| crystal | space group | lab value | functional | volume per atom [Å³ per atom] |
|---|---|---|---|---|
| As2Se3Si3 | C2 | - | r2SCAN+rVV10 | 23.5 |
| Sn5SrZn | Cc | - | r2SCAN | 32.2 |
| FeGa2Te5 | R-3m | - | r2SCAN+rVV10 | 26.2 |
| GeMoSe5 | P21 | - | r2SCAN+rVV10 | 26.1 |
| Ga2HfO5 | P2/m | - | r2SCAN | 11.9 |
| CaGe2Mg | C2/m | - | r2SCAN | 24.6 |
| SnSiF | R-3m | - | r2SCAN+rVV10 | 24.0 |
| As6Ge3S | Cm | - | r2SCAN+rVV10 | 25.1 |
| FeIn2Si | P4/nmm | - | r2SCAN | 18.2 |
| CMn2Mo3 | I4/mmm | - | r2SCAN | 13.6 |
| BaAl2Ge | P4mm | - | r2SCAN | 26.5 |
| Sc2MoN3 | P63/mmc | - | r2SCAN | 10.7 |
| Al6Mn5Si6W | P4mm | - | r2SCAN | 12.3 |
| Mn2ZrGa | Fm-3m | - | r2SCAN | 15.9 |
| AlHLiO | P6_3/mmc | - | r2SCAN+rVV10 | 8.9 |
| NiSbSi | P2_1/c | - | r2SCAN | 17.1 |
| PtTiSF6 | C2221 | - | r2SCAN+U+rVV10 | 13.5 |
| MoMnSb2 | P21/m | - | r2SCAN+rVV10 | 20.0 |
| BaYAuTe3 | Cmcm | - | r2SCAN+rVV10 | 31.6 |
| low-temperature O4Pb3 | - | volume 18.19 Å³/atom (180 K, diffraction) | r2SCAN+rVV10 | 18.1 |
| CuFeO3 | R-3 | - | r2SCAN+U | 9.8 |
| AsBiGa2Sr | R-3m | - | r2SCAN+rVV10 | 27.6 |
| AlCrPtSe4 | P3m1 | - | r2SCAN+rVV10 | 21.1 |
| Na7Li4Cu3SnTe9 | C2221 | - | HSEsol | 25.4 |
| MgSe2Zn | I-42d | - | HSE06 | 24.8 |
| F12K4SiTi | P-3m1 | - | r2SCAN | 13.8 |
| Ag2S2O5 | C2 | - | r2SCAN+rVV10 | 13.8 |
| Cl4Cr2O | C2/m | - | r2SCAN+U+rVV10 | 19.3 |
| FeHO2 | Cm | FeHO2 (Cmc21): volume 9.32 Å³/atom (diffraction) | r2SCAN+U+rVV10 | 10.1 |
| CoHfO6Sn | P-1 | - | r2SCAN+U+rVV10 | 11.4 |
| O5SiTe | I-4 | - | r2SCAN+rVV10 | 10.7 |
| AgGaS2 | P4_2/mbc | AgGaS2 (I-42d): volume 21.30 Å³/atom (diffraction) | r2SCAN | 20.6 |